[r2SCAN] LaPt2Zn4 (P42/mnm): bulk modulus B0 = 113 GPa
[r2SCAN] BeHf6N4 (R-3m): γ (most stable face and termination) = 1.68 J m⁻², WF of the most easily formed facet in its most stable termination = 3.22 eV
[HSE06] AlHF2 (C2/c): computed electronic band gap = 7.56 eV
[r2SCAN+U] wolframite-type MnMoO4 (P2/c), neutral Mo vacancy: M_tot(with vacancy) − M_tot(pristine) = 0.00 μB
[r2SCAN] Rb4RuO4 (C2/m): ρ = 4.40 g cm⁻³, formation energy with respect to competing phases = -15 meV atom⁻¹, cohesive energy (E_coh) = 3.65 eV per atom
[r2SCAN+rVV10] 1T-HfTe2 (P-3m1): ρ = 7.78 g cm⁻³, formation energy with respect to competing phases = -125 meV atom⁻¹, cohesive energy (E_coh) = 4.88 eV per atom, electronic DOS g(EF) = 0.12 per eV per atom
[r2SCAN+rVV10] In3Se2S2 (C2/m): shear modulus μ = 31 GPa, Young's modulus E = 78 GPa
[r2SCAN+U] NiSnTeO6 (P-31c): ρ = 6.72 g cm⁻³, formation energy with respect to competing phases = 40 meV atom⁻¹
[r2SCAN+rVV10] Ag4Sn3Se8 (R-3m): net magnetization = 0.00 μB per atom
[DD-r2SCANH with spin-orbit coupling] CaTa4O11 (P6322): computed electronic band gap = 5.66 eV; vs observed: band gap 4.4 eV (powder)
[r2SCAN] Pd8Ag (I4/mmm): ρ = 11.66 g cm⁻³, formation energy with respect to competing phases = 13 meV atom⁻¹, cohesive energy (E_coh) = 3.97 eV per atom, electronic DOS g(EF) = 1.37 per eV per atom
[r2SCAN] LuFe4Ge2 (Pnnm), without spin polarization: formation energy per atom = 0.08 eV per atom
[r2SCAN] Ca12Ga14O33 (I-4): ρ = 3.59 g cm⁻³, formation energy with respect to competing phases = 42 meV atom⁻¹, cohesive energy (E_coh) = 5.25 eV per atom
[PBE0] Ca2Ge7O16 (P-4b2): volume = 12.1 Å³ per atom; vs observed: volume 11.92 Å³/atom (295 K, diffraction)
[r2SCAN] CaCdO2 (Pnma), without spin polarization: formation energy per atom = -2.19 eV per atom
[r2SCAN+rVV10] TaS3 (C2/m): formation energy per atom = -0.96 eV per atom